Computed values

Crystal, Space group, Case, Method, Result, lab value
Mn6FeNi7, "P4/mmm, No. 123", biaxially strained by -3% in the (001) plane, PBE, atomic volume 12.3 Å³/atom, -
AlSb, "Immm, No. 71", -, MACE-MPA-0 (machine-learned potential), highest Γ-point phonon frequency of the simulation cell 191.2 cm-1, -
Cs2BrI, "P4/mmm, No. 123", -, BLYP, atomic volume 58.1 Å³/atom, -
Hf2W2C3, "R-3m, No. 166", +0.5% strain applied along the [0001] axis, PET-OMat-S (machine-learned potential), atomic volume 12.8 Å³/atom, -
NiCuAl2, "P4/mmm, No. 123", +2% strain applied along the [001] axis, r2SCAN, "mean density of states in a window of roughly ±0.2 eV centred on E_F 0.213 states/eV per atom; mean Fermi speed 9.479 10⁵ m/s; strain-induced change in total energy 1.181 meV/atom; uniaxial stress (+ tensile, − compressive) 1.607 GPa", -
rutile SnO2, P42/mnm, -, PET-OMat-S (machine-learned potential), atomic volume 12.6 Å³/atom, volume 11.92 Å³/atom (diffraction)
NiFe, P-6m2, -, PBEsol, lattice constant a 2.473 Å; cell length c 4.061 Å; density 8.845 g/cc; average distance from each atom to its closest neighbor 2.473 Å, "NiFe (tetrataenite, P4/mmm): density 8.275 g/cm³ (calculated from cell)"
Sn2S3Se, P21/m, -1.5% biaxial strain in the (001) plane, PBE0@PBE, calculated min. direct gap 2.214 eV, -
SnZn3Te4, "P4/mmm, No. 123", -, PET-OMat-S (machine-learned potential), ΔH_f -0.18 eV per atom, -
Mn2CrFe3O8, R-3m, -, r2SCAN, magnetic moment per atom 0.57 μB/atom, "MnFe1.5Cr0.5O4 (alloy, spinel, Fd-3m): saturation moment per atom 0.247 μB"
Ga2PAs, "P3m1, No. 156", -, PBEsol, min. optical phonon freq. at Γ (imag. as negative) 64.76 cm-1, -
CdZnTe2, "P3m1, No. 156", biaxially strained by -0.8% in the (0001) plane, MACE-MPA-0+D3(BJ) (machine-learned potential), atomic volume 31.5 Å³/atom, -
TaNb3P4, Pmm2, -, PBEsol, density 7.577 g/cc; average distance from each atom to its closest neighbor 2.483 Å; lattice constant a 3.508 Å; b 11.49 Å; cell length c 6.344 Å; average P-site bond length (6 nearest neighbors) 2.539 Å, -
WZrRuN3, "P-6, No. 174", -, vdW-DF-C09, mean density of states in a window of roughly ±0.2 eV centred on E_F 0.706 states/eV per atom, -
CrScF5, "Immm, No. 71", -, PBEsol, magnetic moment per atom 0.57 μB/atom, -
Ga2SeS, "P-3m1, No. 164", -, r2SCAN+rVV10, bulk modulus 34 GPa, -
BaSrTi2O6, "Pmm2, No. 25", -, HSE06, calculated VBM–CBM gap 3.29 eV, "Ba0.5Sr0.5TiO3 (alloy, Pm-3m): optical gap 3.05 eV (film, spin-coated at 5500 rpm on Si(100), annealed 850 C, reflectance Tauc plot)"
IrGe, "Pnma, No. 62", biaxially strained by +1% in the (001) plane, optB88-vdW, mean density of states in a window of roughly ±0.2 eV centred on E_F 0.591 states/eV per atom; strain-induced change in total energy 2.775 meV/atom; ⟨σ_∥⟩ (tension positive) 2.547 GPa, -
HfCl4, "P2/c, No. 13", -, optB88-vdW, conduction-band effective mass 2.36 m₀, -
Zr2SeTe3, "P3m1, No. 156", -1.2% strain applied along the [1-100] axis, rVV10, mean strain normal to the load axis 0.353 %, -
Li2PbSrH6, P4/mmm, -, PBEsol, C44 45.42 GPa, -
AlB2-type ZrB2, -, -, PET-OMAD-S (machine-learned potential), atomic volume 10.1 Å³/atom, volume 10.18 Å³/atom (diffraction)
MgAl, "R-3m, No. 166", in the unit cell of InAl, RPBE, calculated VBM–CBM gap 0.00 eV, "unstrained MgAl (phase not stated): band gap 0 eV (metallic, no gap)"
Gd4FeGa6Ge6, "Im-3m, No. 229", -, PBE+U, ΔH_f -0.46 eV per atom, -